## Ca2PbN2 [I4/mmm]
PBEsol results
remark: doubtful
D(E) averaged from about 0.2 eV below to about 0.2 eV above EF: 0.246 states/eV per atom

## hcp zinc [P6₃/mmc]
PBEsol results
D(E) averaged from about 0.2 eV below to about 0.2 eV above EF: 0.175 states/eV per atom
isotropically averaged Drude plasma energy: 9.268 eV
Drude plasma frequency for light polarized in the basal plane: 8.532 eV
ωp ∥ c: 10.59 eV
directionally averaged resistivity–mean free path product: 9.100 10⁻¹⁶ Ω m²
ρ0λ within the basal plane: 10.37 10⁻¹⁶ Ω m²
experiment: plasma energy 10 eV, plasma energy 10.01 eV

## Ag1 Cu1 Ir1 Rh1 [P3m1]
optB88-vdW results
D(E) averaged from about 0.2 eV below to about 0.2 eV above EF: 0.981 states/eV per atom
⟨vF⟩: 3.657 10⁵ m/s

## fcc aluminum
PBE results
D(E) averaged from about 0.2 eV below to about 0.2 eV above EF: 0.412 states/eV per atom
⟨vF⟩: 14.34 10⁵ m/s
isotropically averaged Drude plasma energy: 12.45 eV
directionally averaged resistivity–mean free path product: 5.034 10⁻¹⁶ Ω m²
experiment: plasma energy 14.98 eV, product of resistivity and mean free path 7.6 10⁻¹⁶ Ω m² (single crystal, by Fuchs' model, residual resistivity against thickness)

## shandite-type Ni₃Sn₂S₂ [R3̄m]
LDA results
D(E) averaged from about 0.2 eV below to about 0.2 eV above EF: 0.512 states/eV per atom

## fcc copper
LDA (VWN) results
D(E) averaged from about 0.2 eV below to about 0.2 eV above EF: 0.295 states/eV per atom
⟨vF⟩: 11.00 10⁵ m/s
isotropically averaged Drude plasma energy: 9.142 eV
directionally averaged resistivity–mean free path product: 6.506 10⁻¹⁶ Ω m²
experiment: plasma energy 8.8 eV (Drude fit to optical data)

## breithauptite (NiSb) [P63/mmc]
r2SCAN results
D(E) averaged from about 0.2 eV below to about 0.2 eV above EF: 0.464 states/eV per atom
⟨vF⟩: 7.142 10⁵ m/s
Voigt–Reuss–Hill shear modulus: 58.25 GPa
Young's modulus (Voigt–Reuss–Hill average): 151.1 GPa
C11: 198.3 GPa
C12: 101.7 GPa

## Ni1 Sn2 [P3̄m1]
LDA results
D(E) averaged from about 0.2 eV below to about 0.2 eV above EF: 0.420 states/eV per atom
⟨vF⟩: 8.962 10⁵ m/s

## ZrTaC2 [P4/mmm]
PBE results
D(E) averaged from about 0.2 eV below to about 0.2 eV above EF: 0.288 states/eV per atom
⟨vF⟩: 7.383 10⁵ m/s
isotropically averaged Drude plasma energy: 6.283 eV
Drude plasma frequency for light polarized in the basal plane: 6.171 eV
ωp ∥ c: 6.503 eV
directionally averaged resistivity–mean free path product: 9.982 10⁻¹⁶ Ω m²

## Cd1 Cu1 P1 [P6₃/mmc]
PBE results
D(E) averaged from about 0.2 eV below to about 0.2 eV above EF: 0.277 states/eV per atom

## C2 Ta1 Ti1 [P4/mmm]
LDA results
D(E) averaged from about 0.2 eV below to about 0.2 eV above EF: 0.297 states/eV per atom
⟨vF⟩: 6.905 10⁵ m/s
isotropically averaged Drude plasma energy: 6.192 eV
Drude plasma frequency for light polarized in the basal plane: 6.184 eV
ωp ∥ c: 6.206 eV
directionally averaged resistivity–mean free path product: 9.402 10⁻¹⁶ Ω m²

## AuCd [P63/mmc]
r2SCAN results
D(E) averaged from about 0.2 eV below to about 0.2 eV above EF: 0.254 states/eV per atom
⟨vF⟩: 11.74 10⁵ m/s